Simulation summary

According to r2SCAN, AgCuPdSn [Pm] (+1.2% biaxial strain in the (100) plane) has a volume of 16.5 Å³ per atom.
Experiment gives unstrained SbSI (Pnma) a volume of 29.49 Å³/atom (diffraction). At the PBE+D3(BJ) level, antimony sulfoiodide [P2_1/m] (-1% uniaxial strain along [100]) shows a volume of 31.5 Å³ per atom.
According to PBEsol, TaNb2P3 [Cm] (-1.5% uniaxial strain along [010]) has a volume of 15.4 Å³ per atom.
According to GFN1-xTB (tight binding), luzonite Ga3AlAs4 (at 6 GPa) has a volume of 21.6 Å³ per atom.
At the PBE level, SbVC2 [P6_3mc] shows a volume of 14.1 Å³ per atom.
At the MS2 level, CdHgSSe [Pmm2] (+2.4% biaxial strain in the (001) plane) shows a volume of 27.6 Å³ per atom.
According to rev-vdW-DF2, intermetallic Ag5Cu2In5 [P3m1] has a volume of 19.5 Å³ per atom.
According to GFN1-xTB (tight binding), Al4As3Sb [Cm] (+4.5% biaxial strain in the (010) plane) has a volume of 23.9 Å³ per atom.